Simulation summary

| Compound | Symmetry | Case | Theory | Remark | Result | experiment |
|---|---|---|---|---|---|---|
| (AsF5)15(COF4) | Cm | - | r2SCAN+D4 | - | crystal density 3.25 g/cc; decomposition energy ΔEd (compound minus competing phases) 22 meV/atom | - |
| Ti3BO | Cmcm | - | r2SCAN | - | formation enthalpy -1.49 eV per atom | - |
| NaNi2CoO4 | P2_1/m, no. 11 | - | r2SCAN+U+rVV10 | - | modulus of rigidity (G) 109 GPa; Young modulus 272 GPa | - |
| Ca3AgZnAl11Te20 | P1, no. 1 | - | r2SCAN | - | computed smallest valence-to-conduction band separation at the same k-point 1.71 eV | - |
| ZnNiWO6 | P4_2nm, no. 102 | - | r2SCAN+U | - | computed electronic band gap 0.62 eV | - |
| PbTe | Cmcm, no. 63 | - | HSE06+D3 | - | magnetic moment 0.00 μB per atom | - |
| LuOF | R-3m | - | r2SCAN | - | atomic volume 12.4 Å³ per atom | - |
| CuAlS2 | Pna2_1, no. 33 | - | HSE06 | - | computed electronic band gap 3.36 eV | CuAlS2 (chalcopyrite, I-42d): band gap 3.5 eV (direct) |
| MgCdAlSi2N5 | P1 | - | HSE06 | - | formation enthalpy -1.03 eV per atom | - |
| CuO2 | P21/c | (100) surface | r2SCAN+U+rVV10 | - | ionization potential (IP) 5.54 eV | - |
| Cs6Ag3Ta2SbTe8Se4 | Fddd, no. 70 | - | r2SCAN+rVV10 | - | B0 15 GPa | - |
| BeCN2 | I-4m2, no. 119 | - | HSE06 | - | magnetic moment 0.00 μB per atom | - |
| Pd3Ga | P6_3/mmc, no. 194 | - | r2SCAN with the RPA's correction | - | average vacancy-set energy with RPA correction 1.08 eV | - |
| LiGaSiO4 | Imma, no. 74 | - | r2SCAN | - | atomic volume 9.1 Å³ per atom | LiGaSiO4 (R3): volume 11.64 Å³/atom (diffraction) |
| Mo3N4 | P6_3/m, no. 176 | - | r2SCAN | - | crystal density 6.81 g/cc; decomposition energy ΔEd (compound minus competing phases) 148 meV/atom; cohesive energy Ec 5.56 eV per atom; DOS at the Fermi level 0.32 per eV per atom | - |
| Mn3GaGe4 (001) | P-4n2, no. 118 | - | r2SCAN | - | specific surface energy 1.03 J/m2 | - |
| P4O6S | P2_1/c, no. 14 | - | r2SCAN+rVV10 | - | magnetic moment 0.00 μB per atom | - |
| Ca3MgTe4 | P-3m1, no. 164 | - | r2SCAN+rVV10 | - | magnetic moment 0.00 μB per atom | - |
| Li2SrCdAs2 | P3m1, no. 156 | - | r2SCAN+rVV10 | - | ionisation energy of a hydrogen-like donor 3.7 meV; donor Bohr radius 102.1 Å; ε_static (point-charge screening) 19.0 | - |
| Li7TlAg32F40 | P1 | (100) surface | r2SCAN | - | specific surface energy 0.47 J/m2 | - |
| La3MnGaSe7 | P63 | - | HSE06 | - | computed electronic band gap 2.63 eV | - |
| MgNiPt2 | P4/mmm, no. 123 | - | r2SCAN | - | B0 182 GPa | - |
| SnMoO4F2 | P-1, no. 2 | - | HSEsol | - | atomic volume 14.1 Å³ per atom | - |
| SnAs | Pbam, no. 55 | - | r2SCANh | - | magnetic moment 0.00 μB per atom | - |
| BAs | R-3m, no. 166 | - | r2SCAN+rVV10 | - | atomic volume 13.8 Å³ per atom | BAs (F-43m): volume 13.63 Å³/atom (diffraction) |
| Y2Pd | I4/mcm | (332) surface | r2SCAN | - | specific surface energy 1.06 J/m2 | - |
| KBaPbF5 | P3m1, no. 156 | - | r2SCAN+U | - | formation enthalpy -3.23 eV per atom | - |
| Pb4La2O11 | P21/c | - | r2SCAN | - | atomic volume 14.4 Å³ per atom | - |
| OsSi4P4 (1-11) | P1, no. 1 | - | r2SCAN | may be polar | specific surface energy 1.50 J/m2 | - |
| W5ReSi12 | Cmmm, no. 65 | - | r2SCAN | - | atomic volume 13.3 Å³ per atom | - |
| Cu3VSe4 | P-43m | - | QSGW | - | computed electronic band gap 1.63 eV | - |
| Hf6Zr3N | Cmc21 | - | r2SCAN | 37% if the elements aren't told apart | Wulff area fraction of the main facet family 25 % | - |